First-principles data

compound & symmetry & system & functional & result & expt. \\
\hline
Br$_4$HgLi$_2$ & Aem2, orthorhombic & - & HSE06 & E$_f$ -1.2 eV per atom & - \\
C$_{20}$H$_8$S$_2$ & P2$_1$/c, monoclinic & - & rVV10 & average volume per atom 10 Å³ per atom & volume = 10.75 Å³/atom (173 K, diffraction) \\
FeO$_6$Ti$_2$Zn & R3, rhombohedral & - & r2SCAN & E$_f$ -2.6 eV per atom & - \\
As$_2$Ba$_3$In$_2$P$_2$ & Cm, monoclinic & - & evGW@r2SCAN & calculated direct gap E$_g$,dir 1.097 eV & - \\
Bi$_2$Cs$_3$Rb$_3$ & P3m1, trigonal & under biaxial strain of +1.6% in the (0001) plane & PBEsol & average volume per atom 54 Å³ per atom & - \\
NiPt$_2$Si$_3$ & R3m, rhombohedral & (11$\bar{2}$0) plane strained biaxially by -3%, remaining dimensions unchanged & PBEsol & calculated band gap 0.0 eV & - \\
Ni3Cu3Ga2 & Pmmm & +3% biaxial strain in the (010) plane, other dimensions held & PET-OMat-S (machine-learned potential) & total energy per atom referenced to zero strain 20.80 meV/atom; ⟨σ$_∥$⟩ (tension positive) 8.748 GPa & - \\
K2NiF4-type CoLa$_2$O$_4$ & - & - & PET-OMat-S (machine-learned potential) & average volume per atom 14 Å³ per atom & CoLa2O4 (Cmce): volume = 13.50 Å³/atom (diffraction) \\
CsF$_6$LuZn & P312, trigonal & - & PET-MAD-S 1.6+D3(BJ) (machine-learned potential) & E$_f$ -3.5 eV per atom & - \\
AlInS$_2$ & R$\bar{3}$m, rhombohedral & - & RPA@r2SCAN & E$_f$ -1.0 eV per atom & - \\
HfPt$_3$Zn$_2$ & P4/mmm, tetragonal & in the VPt$_3$Zn$_2$ lattice & PBEsol & calculated band gap 0.0 eV & - \\
AlO$_3$Sc & R$\bar{3}$, rhombohedral & - & AM05 & E$_f$ -3.2 eV per atom & - \\
ScAl2GaN4 & Cmmm & - & LAK & conduction-band effective mass 0.58 m_0 & - \\
AuInPdZr & F$\bar{4}$3m, cubic & under biaxial strain of -2% in the (111) plane & HSE06 & electronic density of states near the Fermi level (within about 0.2 eV) 0.316 states/eV per atom; ⟨v$_F$⟩ 7.750 10⁵ m/s & - \\
Ag$_3$Br$_8$Cu & R$\bar{3}$m, rhombohedral & - & LDA & electronic density of states near the Fermi level (within about 0.4 eV) 0.792 states/eV per atom & - \\
CoNiRu$_2$Si$_4$ & Cmmm, orthorhombic & - & PBEsol & lowest zone-center optical phonon frequency (negative if imaginary) 89.16 cm^-1 & - \\